Simulation summary

With HSE06+D3, we obtain for CS2 [No. 136] (+2.25% biaxial strain in the (001) plane) a calculated bandgap of 4.16 eV.
With DFT (r2SCAN), we obtain for Ru7Al [No. 225] (+2.25% shear strain between [110] and [001]) an average nearest-neighbor distance ⟨dNN⟩ of 2.661 Å, a d_min(Ru–first shell) of 2.661 Å and a maximum distance from Ru to its first-shell neighbors of 2.703 Å.
With DFT (PBEsol), we obtain for K2LiSb [No. 63] a mass density of 2.491 g/cm³, an average nearest-neighbor distance ⟨dNN⟩ of 3.101 Å, a cell length a of 10.42 Å, a b-axis length of 8.549 Å, a cell length c of 6.194 Å and a ⟨d⟩ from the Sb site to its 2 NNs of 2.676 Å.
With PET-MAD-S 1.6 (machine-learned potential), we obtain for RaAg2SiSe4 [I222] (remark: doubtful: it relaxed to a cell whose proportions differ from the given one's by over 8%) a G_Hill of 14.65 GPa, a Hill Young's modulus EH of 39.44 GPa, a Poisson's ratio (Hill) of 0.346, a polycrystalline longitudinal sound velocity of 3.248 km/s, a vt (polycrystal) of 1.576 km/s and an elastic-constant Debye temperature TD of 174.4 K.
With MACE-MPA-0 (machine-learned potential), we obtain for FeNi4PdSb [No. 123] a G_Hill of 60.72 GPa, a Hill Young's modulus EH of 159.9 GPa, an elastic tensor component C11 of 196.8 GPa, an elastic tensor component C12 of 105.0 GPa, an elastic tensor component C13 of 126.4 GPa and an elastic tensor component C33 of 204.8 GPa.
With hybrid DFT (HSE06), we obtain for VAu4 [No. 12] (-2.4% biaxial strain in the (001) plane, other dimensions held) a total magnetic moment per atom of 0.00 Bohr magnetons per atom. Measurements on unstrained VAu4 (Ni4Mo type, I4/m) find a saturation moment per atom of 0.184 μB.
With hybrid DFT (HSE06), we obtain for AuRhS2 [P63/mmc] a calculated bandgap of 1.61 eV.
With mBEEF, we obtain for Ru2CoNiAl4 [No. 99] an average volume per atom of 12.3 Å³/atom.
Calculations on AgSnSb [No. 216] with r²SCAN+D3(BJ) yield an average volume per atom of 25.8 Å³/atom.
With HSE06+D3(BJ), we obtain for W2MoS2Se2Te2 [No. 156] (-3% biaxial strain in the (0001) plane) a calculated bandgap of 0.26 eV.
With DFT (LDA), we obtain for CSe [No. 62] (at 0.5 GPa) an onset of the high-absorption region (α ≥ 10/μm) of 2.743 eV, a R(589 nm) of 17.39 %, an index of refraction n for 589 nm light of 2.430, a k (589 nm) of 0.000, an index of refraction n for 193 nm light of 1.107 and a k (193 nm) of 0.229.
With rev-vdW-DF2, we obtain for VSn2S4Se2 [No. 164] an average DOS within approximately ±0.2 eV of the Fermi level of 0.450 states/eV per atom, a spin polarisation of the electronic states near the Fermi level of 75.36 % and a maximum spin magnetic moment on a single atom of 1.280 μ_B.
Calculations on Mg4Te2I3Br [No. 8] with PBEsol+D3 yield an average volume per atom of 28.8 Å³/atom.
With PET-MAD-S 1.6 (machine-learned potential), we obtain for NaLi3Au4Br8 [No. 166] (+1.2% biaxial strain in the (0001) plane) an average volume per atom of 28.5 Å³/atom.
With HSE06+D3(BJ), we obtain for C2H12F6N2Si [No. 15] an average volume per atom of 9.3 Å³/atom.
Calculations on Mn2Mo3Pt2Ni3 [No. 123] (on the lattice of Mn2Fe3Pt2Ni3) with PET-OMat-S (machine-learned potential) yield an elastic tensor component C44 of 177.2 GPa, a Poisson's ratio (Hill) of 0.287, a polycrystalline longitudinal sound velocity of 5.578 km/s, a vt (polycrystal) of 3.048 km/s and an elastic-constant Debye temperature TD of 432.7 K.
Calculations on Nb2As2P [No. 8] (on the lattice of Mo2As2P) with AM05 yield an average DOS within approximately ±0.2 eV of the Fermi level of 0.618 states/eV per atom.
Calculations on Ta8Zn [No. 139] with r²SCAN-L yield an average DOS within approximately ±0.2 eV of the Fermi level of 0.927 states/eV per atom.
With TM, we obtain for purple plague (AuAl2) (+2% uniaxial strain along [110]) an average DOS within approximately ±0.2 eV of the Fermi level of 0.303 states/eV per atom, an average electron speed at the Fermi level of 10.71 10⁵ m/s, an E(ε) − E(0) of 1.923 meV per atom and a uniaxial tensile stress (negative in compression) of 2.051 GPa.
Calculations on ZrRhGa [No. 194] with HISS yield a calculated bandgap of 0.00 eV.
Calculations on CdTi2Mo [No. 123] with DFT (LDA) yield an average DOS within approximately ±0.2 eV of the Fermi level of 0.891 states/eV per atom and an average electron speed at the Fermi level of 3.182 10⁵ m/s.
With PET-MAD-S 1.6 (machine-learned potential), we obtain for SrTiH4 [R-3m] (at 4 GPa) a minimum optical phonon frequency ω_min at the Γ point (imaginary modes negative) of 149.6 cm^-1.
With HSE12, we obtain for CdSbS2Cl [C2/m] an average volume per atom of 24.6 Å³/atom. As measured, CdSbS2Cl (Pnma) has a volume of 23.80 Å³/atom (293 K, diffraction).
Calculations on Mg3VIr4 [No. 166] with DFT (PBEsol) yield an average volume per atom of 14.2 Å³/atom.
With DFT (r2SCAN), we obtain for Li4Nb4SO7 [No. 8] a d_min(Nb–first shell) of 2.111 Å and a maximum distance from Nb to its first-shell neighbors of 2.423 Å.
With DFT (LDA), we obtain for Pb2Cr3As2O2 [I-4m2] (-3% biaxial strain in the (001) plane) an average DOS within approximately ±0.2 eV of the Fermi level of 0.649 states/eV per atom, a spin polarisation of the electronic states near the Fermi level of 30.62 % and a maximum spin magnetic moment on a single atom of 2.946 μ_B.
With hybrid DFT (HSE06), we obtain for InAl3As3P [No. 38] an average volume per atom of 23.5 Å³/atom.
With PET-MAD-S 1.6 (machine-learned potential), we obtain for HfPd2Cu [No. 139] (remark: without LO-TO splitting) a highest phonon wavenumber at q = 0 (without LO–TO splitting) of 196 cm^-1.
With DFT (r2SCAN), we obtain for Ti6FeGa2 [No. 189] a mass density of 5.634 g/cm³, an average nearest-neighbor distance ⟨dNN⟩ of 2.579 Å, a cell length a of 7.326 Å, a cell length c of 3.060 Å and a ⟨d⟩ from the Fe site to its 6 NNs of 2.393 Å.
With DFT (LDA), we obtain for Mn2GeCl6 [No. 12] (on the lattice of Mn2GeBr6) a total magnetic moment per atom of 1.11 Bohr magnetons per atom.
Calculations on Ta2Cr3C2N3 [No. 156] with DFT (r2SCAN) yield a mass density of 10.34 g/cm³, an average nearest-neighbor distance ⟨dNN⟩ of 2.083 Å, a cell length a of 2.825 Å, a cell length c of 13.57 Å and a ⟨d⟩ from the Cr site to its 6 NNs of 2.056 Å.
With hybrid DFT (HSE06), we obtain for Pt8Zr [No. 139] a formation energy per atom of -0.61 eV/atom.